Simulation summary

| Compound | Space group | System | Functional | Remark | Result | measured |
|---|---|---|---|---|---|---|
| BaCuSn2 | Cmcm | - | HSE06 hybrid DFT | - | computed bandgap energy 0.00 eV | - |
| Cu6Pb | R-3m | - | r2SCAN meta-GGA | - | formation energy per atom 0.16 eV per atom | - |
| BiLaO6SrZr | R3 | - | HSE06 hybrid DFT | - | onset energy of strong light absorption (abs. coeff. 10/μm) 5.146 eV; reflectance at 589 nm 11.69 %; refractive index at 589 nm 2.039; 589 nm extinction coefficient 0.000; refractive index at 193 nm 2.714; 193 nm extinction coefficient 0.628 | - |
| CuCoAl | P-62m | - | SevenNet-l3i5 (machine-learned potential) | - | minimum optical phonon frequency ω_min at the Γ point (imaginary modes negative) -41.97 cm⁻¹ | - |
| Co5Pt | P-62m | - | PET-OMat-S (machine-learned potential) | - | G_VRH 89.22 GPa; E_VRH 223.2 GPa; second-order elastic constant C11 273.4 GPa; second-order elastic constant C12 100.3 GPa; second-order elastic constant C13 71.20 GPa; second-order elastic constant C33 312.8 GPa | - |
| kyanite (Al2SiO5) | P-1 | -2.4% biaxial strain in the (100) plane | PET-OMat-S+D3(BJ) (machine-learned potential) | - | E(ε) − E(0) 14.14 meV/atom; average of the two in-plane principal stresses (tension taken as positive) -10.50 GPa | - |
| Cu4FeSi2S7 | C2 | - | TASK | not the ground state | computed bandgap energy 0.94 eV | - |
| Sr2ZrPbO6 | C2/m | - | SevenNet-0 (machine-learned potential) | without LO-TO splitting | highest optical phonon frequency at Γ 681 cm⁻¹ | - |
| CdI2-type silicon disulfide | - | under +2.25% shear between [0001] and [1-100] | PET-MAD-S 1.6+D3(BJ) (machine-learned potential) | - | E(ε) − E(0) 0.327 meV/atom; shear stress τ 0.216 GPa | - |
| BaMnO6Os | P312 | spin-parallel state | GGA-PBEsol | doubtful | magnetic moment per atom 0.28 μB per atom | - |
| AlSbSeZn | R3m | in the unit cell of CdAlSbSe | HSE06 hybrid DFT | - | computed smallest direct gap 0.793 eV | - |
| Cd3SbI3 | Pm | - | optB88-vdW | - | effective mass of electrons 0.14 m_0 | - |
| Br8C10N2 | P21/c | under an applied pressure of 2 GPa | optPBE-vdW | - | computed smallest direct gap 2.165 eV | - |
| BrLi6O5P | F-43m | (001) biaxial strain, ε = +1% | r2SCAN meta-GGA | doubtful | hole effective mass (harmonic mean over directions) 2.753 m_0 | - |
| PdNiGe | P4/nmm | - | GGA-PBEsol | - | density of states N(E) averaged over approximately E_F ± 0.2 eV 0.167 states/eV per atom | - |
| Rh3Ti | P63/mmc | - | r2SCAN meta-GGA | - | V/N 14.0 Å³/atom | Rh3Ti (Pm-3m): volume = 13.96 Å³/atom (diffraction) |
| Co2Mn8PdPt | C2/m | - | MACE-MPA-0 (machine-learned potential) | without LO-TO splitting | highest optical phonon frequency at Γ 207 cm⁻¹ | - |
| La4NbSSe2 | Fmmm | - | SevenNet-l3i5 (machine-learned potential) | - | minimum optical phonon frequency ω_min at the Γ point (imaginary modes negative) -68.23 cm⁻¹ | - |
| C2Hf3MoN2 | R-3m | - | PET-OMat-S (machine-learned potential) | - | formation energy per atom -1.19 eV per atom | - |
| Cu4SnZn | P-1 | - | GGA-PBEsol | doubtful: it relaxed to a cell whose proportions differ from the given one's by over 8% | V/N 13.5 Å³/atom | - |
| Al2GaPt3Zr3 | Amm2 | - | r2SCAN meta-GGA | doubtful: it relaxed to a cell whose proportions differ from the given one's by over 8% | V/N 17.7 Å³/atom | - |
| AsCaGaO | P63mc | - | PBEsol+D3(BJ) | - | hole effective mass (harmonic mean over directions) 0.203 m_0 | - |
| Li2SnF6 | P321 | - | r2SCAN meta-GGA | - | formation energy per atom -2.96 eV per atom | - |
| CHfMgNb | P2/m | - | OFR2 | - | density of states N(E) averaged over approximately E_F ± 0.2 eV 0.642 states/eV per atom | - |